SrAl2PbO6 [I-42m] by PBE (remark: doubtful: the gap is so narrow that the bands may be crossed or inverted) → computed smallest valence-to-conduction band gap at the same k-point 0.024 eV
ScYN2 [P4/mmm] by PBEsol → lowest zone-center optical phonon frequency (negative if imaginary) -145.3 cm^-1
AlB3N4 [C2/m] by r2SCAN+D3(BJ) → shortest bond length from B to its first coordination sphere 1.391 Å, d_max from B to its first coordination shell 1.503 Å
Hf2VNiSi4 [Pm] by PET-OMat-S (machine-learned potential) → bulk elastic modulus 128 GPa
Bi2O2BrI [P4mm] by PBE+D3 → electron effective mass 0.38 m_0
fcc Ni by PW91 → density of states within about 0.2 eV of the Fermi energy 1.598 states/eV per atom, average band velocity magnitude at E_F 2.934 10⁵ m/s, spin polarization near the Fermi level -79.01 %, max. atomic spin moment m_s 0.653 μB [expt.: ordered moment 0.62 μB (for Ni, neutron scattering)]
ScFeRh [Imma], +3% biaxial strain in the (001) plane by PBE → net magnetic moment μ 0.7 μ_B/atom
Ba5SnO6, isolated sheet, on the lattice of Pb5SnO6 by HSE06@PBE → computed band gap 0.9 eV